DFT results

intermetallic MgAg2Al [Fm-3m, no. 225] by r2SCAN+rVV10 → density of states N(E) averaged over approximately EF ± 0.2 eV 0.196 states/eV per atom, ⟨vF⟩ 13.75 10⁵ m/s
TaHfSe4 (tantalum hafnium selenide) [P2/m, no. 10] by rev-vdW-DF2 → density of states N(E) averaged over approximately EF ± 0.2 eV 0.367 states/eV per atom
YSc5In2N8 (yttrium scandium indium nitride) [R3m, no. 160], +4.5% uniaxial deformation along [11-20] by r2SCAN (remark: doubtful) → E(ε) − E(0) 23.66 meV/atom
Ga4PAs3 [Amm2, no. 38], +3% (001) biaxial strain, out-of-plane dimension fixed by r2SCAN → mean nearest-neighbour distance 2.457 Å, shortest P–X distance (X in the first shell) 2.431 Å, maximum first-shell bond length around phosphorus 2.453 Å
HfTaN2 (hafnium tantalum nitride) [P-6m2, no. 187], +1% uniaxial deformation along [0001] by PBEsol → mean ε_trans -0.219 %
In2Sc2BN5 [Cm, no. 8] by HSEsol → theoretical band gap 1.82 eV
intermetallic AuAgCd2 [Fm-3m, no. 225] by LDA (remark: without LO-TO splitting) → maximum zone-center phonon frequency (no LO-TO splitting) 151 cm-1
intermetallic PdAuSn8 [C222, no. 21], +1.5% uniaxial deformation along [010] by LDA → density of states N(E) averaged over approximately EF ± 0.2 eV 0.389 states/eV per atom, E(ε) − E(0) 1.067 meV/atom, uniaxial stress (tension positive) 0.780 GPa
6H-silicon carbide, +1% uniaxial deformation along [11-20] by PET-MAD-S 1.6 (machine-learned potential) → volume 10.4 Å3/atom [expt.: unstrained SiC (6-layer polytype, P63mc): volume = 10.36 Å³/atom (diffraction)]
Cs2PtAuF6 (cesium platinum gold fluoride) [Fm-3m, no. 225] by CHGNet 0.3.0 (machine-learned potential) → Voigt–Reuss–Hill shear modulus 1.98 GPa, modulus of elasticity (Hill average) 5.85 GPa, elastic constant C11 41.69 GPa, elastic constant C12 40.97 GPa, elastic constant C44 5.01 GPa, Poisson's ratio (Voigt–Reuss–Hill average) 0.476
Cd2STe [P3m1] by Stillinger-Weber (force field) → volume 29.1 Å3/atom
TiV2WN4 [Pmm2], -0.8% biaxial strain in the (001) plane by PBE → density of states N(E) averaged over approximately EF ± 0.2 eV 0.155 states/eV per atom, E(ε) − E(0) 3.097 meV/atom, mean in-plane normal stress in the tension-positive convention -6.407 GPa